{"compound": "wurtzite-derived magnesium germanium nitride", "method": "PBE", "directional harmonic mean hole mass ⟨1/mh*⟩⁻¹ [mₑ]": 0.571}
{"compound": "rhombohedral CPbSnTe", "space_group": "R3m, rhombohedral", "method": "PBE", "density of states N(E) averaged over approximately EF ± 0.2 eV [states/eV per atom]": 0.321}
{"compound": "α-strontium disilicide", "system": "-4.5% biaxial strain parallel to (111)", "method": "r²SCAN", "lowest optical-branch frequency at the BZ center (negative for an imaginary mode) [cm^-1]": 58.37}
{"compound": "hexagonal Ge₃N₈Si₃", "space_group": "P6̄, hexagonal", "system": "-0.8% biaxial strain parallel to (0001)", "method": "PBEsol", "electron effective mass [mₑ]": 0.37}
{"compound": "tetragonal CoFeMnNi", "space_group": "P4mm, tetragonal", "method": "r²SCAN", "magnetization M [Bohr magnetons per atom]": 2.12, "experiment": "CoFeMnNi (fcc, Fm-3m): saturation moment per atom 0.19 μB (as-cast, not at 0 K)"}
{"compound": "NaAlTe2", "space_group": "I4/mcm", "method": "SCAN", "cell volume per atom [Å³ per atom]": 29.1}
{"compound": "cubic indium(II) selenide", "space_group": "F4̄3m, cubic", "method": "PBE+D3", "density of states N(E) averaged over approximately EF ± 0.2 eV [states/eV per atom]": 0.591, "Fermi velocity averaged over the Fermi surface [10⁵ m/s]": 4.816, "energy per atom referenced to the P63/mmc structure [meV/atom]": 241.7}
{"compound": "hexagonal Ga₂SeTe", "space_group": "P6̄m2, hexagonal", "system": "-1.6% strain applied along the [112̄0] axis", "method": "r²SCAN+rVV10", "calculated VBM–CBM gap [eV]": 0.66, "experiment": "GaTe0.5Se0.5 (alloy, monoclinic, C2/m): band gap 1.8 eV (nanostructure, photoluminescence)"}
{"compound": "HgBrI", "space_group": "P-4m2", "system": "on the lattice of HgClI", "method": "PBE+D3(BJ)", "mean nearest-neighbour distance [Å]": 2.727, "average nearest-neighbor distance at the 2-coordinate Br site [Å]": 2.652}
{"compound": "Hf3TaNb2C6", "space_group": "P-3m1", "method": "PET-MAD-S 1.6 (machine-learned potential)", "elastic constant C44 [GPa]": 204.0}
{"compound": "pyrite-type germanium(IV) oxide", "method": "GW (G0W0@PBE)", "calculated VBM–CBM gap [eV]": 1.68, "experiment": "GeO2 (rutile, P42/mnm): band gap 4.68 eV (10 K, optical absorption)"}
{"compound": "Mn6FeCu", "space_group": "Pm-3", "method": "r²SCAN", "remark": "doubtful", "Poisson's ratio νH in the Hill approximation": 0.340, "longitudinal wave speed cL in a polycrystal [km/s]": 6.966, "vt (polycrystal) [km/s]": 3.428, "Debye temperature derived from elastic moduli [K]": 523.3}
{"compound": "tetragonal FeMn₆N₂Pt", "space_group": "P4/mmm, tetragonal", "method": "PET-OMat-S (machine-learned potential)", "remark": "without LO-TO splitting", "highest Γ-point phonon frequency [cm^-1]": 625}
{"compound": "monoclinic CoMgO₂", "space_group": "Cm, monoclinic", "method": "LDA", "largest on-site spin moment [μB]": 2.133}
{"compound": "orthorhombic Pd₁₂SbSn₃", "space_group": "Pmm2, orthorhombic", "method": "r²SCAN", "formation energy from the elements [eV atom⁻¹]": -0.46}
{"compound": "Cu2NiSnS4", "space_group": "I-4", "system": "-1.5% biaxial strain in the (001) plane", "method": "PBEsol", "density of states N(E) averaged over approximately EF ± 0.2 eV [states/eV per atom]": 0.705, "spin polarization near the Fermi level [%]": -5.47, "largest on-site spin moment [μB]": 0.152, "energy relative to the unstrained structure [meV/atom]": 1.877, "mean in-plane stress (negative in compression) [GPa]": -1.051}
{"compound": "rhombohedral Cd₂SeTe", "space_group": "R3m, rhombohedral", "method": "PBEsol+D3(BJ)", "formation energy from the elements [eV atom⁻¹]": -0.26}
{"compound": "LaYGeI2", "space_group": "R3m", "method": "LDA", "cell volume per atom [Å³ per atom]": 32.9}
{"compound": "trigonal C₈GeSi₇", "space_group": "P3m1, trigonal", "method": "SevenNet-l3i5 (machine-learned potential)", "elastic constant C44 [GPa]": 106.1, "Poisson's ratio νH in the Hill approximation": 0.251, "empirical-model Hv [GPa]": 18.88, "longitudinal wave speed cL in a polycrystal [km/s]": 10.31, "vt (polycrystal) [km/s]": 5.944, "Debye temperature derived from elastic moduli [K]": 891.3}
{"compound": "orthorhombic Ga₂Hg₂Mn", "space_group": "Fmmm, orthorhombic", "system": "keeping the MnHg₂Sn₂ lattice", "method": "vdW-DF-C09", "density of states N(E) averaged over approximately EF ± 0.2 eV [states/eV per atom]": 0.479, "spin polarization near the Fermi level [%]": -52.81, "largest on-site spin moment [μB]": 1.789}
{"compound": "27R-carborundum", "system": "+1% biaxial strain parallel to (0001)", "method": "PBEsol", "cell volume per atom [Å³ per atom]": 10.5, "experiment": "unstrained SiC (27-layer polytype, R3m): volume 10.34 Å³/atom (diffraction)"}
{"compound": "orthorhombic Al₃Au₃Hf₂", "space_group": "Amm2, orthorhombic", "system": "keeping the Hf₂Au₃Ga₃ lattice", "method": "LAK", "calculated VBM–CBM gap [eV]": 0.00}
{"compound": "MoSe2", "system": "sheet, -2% biaxial strain in its plane", "method": "r²SCAN", "remark": "without LO-TO splitting", "highest Γ-point phonon frequency [cm^-1]": 360}
{"compound": "WMoCo6", "space_group": "P-6m2", "system": "-2% uniaxial strain along [0001]", "method": "PBE", "magnetization M [Bohr magnetons per atom]": 0.22}